Within PBE0, ZnO (F-43m) is found to have a calculated electronic band gap of 3.08 eV. Experimentally, it has a band gap of 3.27 eV (zinc blende).
Within PET-MAD-S 1.6 (machine-learned potential), CdMgSe2 (R-3m) is found to have a direction-averaged lattice contribution to the thermal conductivity at room temperature of 2.019 W m-1 K-1, a phonon thermal conductivity perpendicular to the c-axis at room temperature of 1.990 W m-1 K-1, a κ_L along the c axis at room temperature of 2.077 W m-1 K-1 and a directionally averaged lattice thermal conductivity at room temperature without isotope scattering of 2.035 W m-1 K-1.
Within DFT-PBEsol, rhombohedral LiNbO3 (R3c) (8 GPa) is found to have a change in cell volume of -5.807 %.
Within DFT-PBE, MgO (Fm-3m) (+1.6% strain applied along the [001] axis) is found to have a conduction-band effective mass of 0.35 m0.
Within PET-OMat-S+D3(BJ) (machine-learned potential), B2AsSb (R3m) (+1.5% uniaxial strain along [0001]) is found to have a strain energy of 2.623 meV atom⁻¹ and a uniaxial normal stress (compression negative) of 3.700 GPa.
rock-salt ClNa was studied in DFT-PBE (remark: without LO-TO splitting), where its maximum zone-center phonon frequency (no LO-TO splitting) equals 152 cm-1. When ClNa (Fm-3m) is measured, the highest zone-centre phonon is 164 cm⁻¹ (film, far-infrared transmission).
cubic Na3SbSe4 (I-43m) ((001) plane strained biaxially by +0.5%) was studied in revPBE, where its strain energy equals 0.134 meV atom⁻¹ and its mean in-plane normal stress in the tension-positive convention equals 0.143 GPa.
B2NP (P-4m2) (+0.5% strain applied along the [001] axis) was studied in GFN1-xTB (tight binding), where its volume per atom equals 8.9 Å³/atom.
ilmenite CdO3Ti was studied in DFT (LDA), where its formation enthalpy equals -2.60 eV atom⁻¹. As measured, it has a formation enthalpy of -1186.6 kJ/mol (hexagonal, 298 K).
Within PET-MAD-S 1.6 (machine-learned potential), AlB2-type B2Zr (-0.8% strain applied along the [11-20] axis) is found to have a volume per atom of 10.2 Å³/atom. Experiment gives unstrained B2Zr (P6/mmm) a volume of 10.18 Å³/atom (diffraction).
Within RPBE, CaF3K (Pm-3m) is found to have a calculated electronic band gap of 6.28 eV. Measurements on CaF3K (Pnma) find a band gap of 10.86 eV.
Within DFT-PBEsol, MoN2Ti (P-6m2) is found to have a ρλ perpendicular to the c-axis of 19.96 10⁻¹⁶ Ω m², a c-axis resistivity scaling figure of merit (ρ_0λ) of 59.32 10⁻¹⁶ Ω m², a ν (Hill average) of 0.220, a speed of sound (longitudinal, polycrystalline) of 9.276 km s⁻¹, a transverse sound velocity v_t of the polycrystalline aggregate of 5.555 km s⁻¹ and a Debye temperature (elastic) of 859.8 K.
fluorite-type Cl2Sr ((001) plane strained biaxially by +3%) was studied in HSE06@PBE, where its calculated electronic band gap equals 6.29 eV. Measurements on unstrained Cl2Sr (Fm-3m) find a band gap of 7.5 eV (Cl K and L2).
Ti2NbCN2 (I4/mmm) was studied in optB86b-vdW, where its volume per atom equals 10.1 Å³/atom.
Within DFT-PBEsol, B2 ClRb is found to have a D_calc of 3.418 g cm⁻³, a mean NN distance of 3.367 angstrom, an a of 3.887 angstrom and a mean distance between the rubidium site and the 8 closest atoms of 3.367 angstrom. As measured, ClRb (NaCl structure, Fm-3m) has a density of 2.818 g/cm³.
Within PET-OMat-S+D3(BJ) (machine-learned potential), Ca2IP (R-3m) ((11-20) plane strained biaxially by -1.6%) is found to have a strain energy of 3.652 meV atom⁻¹ and a mean in-plane normal stress in the tension-positive convention of -1.322 GPa.
Within revPBE, hcp Lu ((0001) plane strained biaxially by +2%) is found to have a density of states within about 0.2 eV of the Fermi energy of 1.611 states/eV per atom and a mean Fermi velocity ⟨v_F⟩ of 3.157 10⁵ m/s.
CNbW (P4/nmm) was studied in DFT-PBEsol (remark: without LO-TO splitting), where its maximum zone-center phonon frequency (no LO-TO splitting) equals 713 cm-1.
Within MACE-MPA-0 (machine-learned potential), RuSiV (F-43m) (remark: without LO-TO splitting) is found to have a maximum zone-center phonon frequency (no LO-TO splitting) of 292 cm-1.
Within PET-OMAD-S (machine-learned potential), AsRb3 (P63/mmc) is found to have a bulk elastic modulus of 11 GPa.
Within DFT-PBEsol, BaGe (Cmcm) is found to have a Debye temperature (elastic) of 191.8 K.
Within DFT-PBE, PbS (P42/mmc) (remark: doubtful: it includes the strain energy of another functional's geometry) is found to have a formation enthalpy of -0.16 eV atom⁻¹. Experimentally, PbS (Fm-3m) has a formation enthalpy of -100.4 kJ/mol (298 K).
Within DFT-PBE, rock-salt LaS (Fm-3m) ((001) plane strained biaxially by -0.8%) is found to have a wavenumber of the lowest-lying optical phonon at the Brillouin zone centre (negative if imaginary) of 248.0 cm-1.
Within DFT-PBEsol, CdMgS2 (P3m1) (remark: without LO-TO splitting) is found to have a maximum zone-center phonon frequency (no LO-TO splitting) of 328 cm-1.